We ran HSE06 on a rhodium dopant on a tin site in α-stannous sulfide (space group Pnma) (substituted fraction x = 1/16) and found that its calculated widest band gap in the vicinity of the Fermi level is 0.682 eV, its calculated occupied-unoccupied gap is 0.682 eV, its total spin magnetic moment of the cell is 1 μ_B and its highest spin moment of any atom is 0.598 μ_B. Experimentally, undoped SnS (orthorhombic (GeS-type, Pnma)) has a band gap of 1.16 eV (single crystal, 20 K, x-polarised optical absorption). We ran DD-RSH-CAM on MgCd2Se3 (space group P1) and found that its calculated widest band gap in the vicinity of the Fermi level is 2.388 eV and its calculated occupied-unoccupied gap is 2.388 eV.